Calculated properties

According to DFT (r2SCAN), GdHfRe4 in P63mc has a bulk elastic modulus of 240 GPa. According to r2SCAN+rVV10, anti-Ruddlesden-Popper Ca4P2O has a bulk elastic modulus of 68 GPa. According to DFT (r2SCAN), Heusler Ni2MnSn in Fm-3m has a bulk elastic modulus of 153 GPa. According to DFT (r2SCAN), BaMg5P4 in P-3m1 has a bulk elastic modulus of 60 GPa. At the DFT (r2SCAN) level, Tl2HfS3 in C2/m shows a bulk elastic modulus of 36 GPa. At the r2SCAN+rVV10 level, NaOH in Pnma shows a bulk elastic modulus of 36 GPa. At the DFT (r2SCAN) level, Gd3Tm3AuBi2 in P-62m shows a bulk elastic modulus of 64 GPa. At the r2SCAN+rVV10 level, NaTlHg2F6 in R3 shows a bulk elastic modulus of 70 GPa. According to DFT (PBE), LiZnPS4 in I-4 has a bulk elastic modulus of 30 GPa. At the DFT (r2SCAN) level, CsInTe2 in I4/mcm shows a bulk elastic modulus of 16 GPa. According to r2SCAN+rVV10, KCuO2 in Cmcm has a bulk elastic modulus of 43 GPa. According to DFT (r2SCAN), OsNb4N3H2 in P-6m2 has a bulk elastic modulus of 313 GPa. According to DFT (r2SCAN), Pd6Sn2As in P-62m has a bulk elastic modulus of 146 GPa. According to DFT (r2SCAN), Li2IrSi3 in P63/mmc has a bulk elastic modulus of 123 GPa. At the r2SCAN+rVV10 level, TlSe-type TlInS2 in I4/mcm shows a bulk elastic modulus of 35 GPa. According to r2SCAN+U, HoCrWO6 in Pna21 has a bulk elastic modulus of 187 GPa. According to DFT (r2SCAN), VCoP2 in P-3m1 (no spin) has a bulk elastic modulus of 193 GPa. At the r2SCAN+rVV10 level, K2PtZn in P-3m1 shows a bulk elastic modulus of 26 GPa. At the DFT (r2SCAN) level, YTa2Ni9 in R-3m shows a bulk elastic modulus of 206 GPa. According to r2SCAN+rVV10, KF3 in I4/mcm has a bulk elastic modulus of 30 GPa. According to DFT (r2SCAN), Li4MgNiSn2 in Pmm2 has a bulk elastic modulus of 47 GPa. At the r2SCAN+rVV10 level, Tl3BaInTe3 in Fmm2 shows a bulk elastic modulus of 22 GPa. According to DFT (r2SCAN), RbMgAlF6 in Imma has a bulk elastic modulus of 64 GPa. According to DFT (r2SCAN), ScNiIn2 in Cmcm has a bulk elastic modulus of 98 GPa. At the DFT (r2SCAN) level, ZrNi2Si2 in I4/mmm shows a bulk elastic modulus of 184 GPa. According to DFT (r2SCAN), CmAu2Ge2 in P21/m has a bulk elastic modulus of 100 GPa. At the DFT (r2SCAN) level, Tl2PdSe2 in Pbam shows a bulk elastic modulus of 40 GPa. According to DFT (r2SCAN), Mo4CoSiB2 in I4/mcm has a bulk elastic modulus of 274 GPa. At the r2SCAN+rVV10 level, Na2Al2O(BO3)2 in Cm shows a bulk elastic modulus of 41 GPa. At the DFT (r2SCAN) level, Th2S3-type Ti2O3 shows a bulk elastic modulus of 258 GPa. Measurements on it find a bulk modulus of 296 GPa (powder, synchrotron X-ray diffraction in a diamond anvil cell). According to DFT (r2SCAN), KLaAl2Si2 in P-3m1 has a bulk elastic modulus of 48 GPa. According to DFT (PBE), Ir6Sn5B2 in P-62m has a bulk elastic modulus of 172 GPa.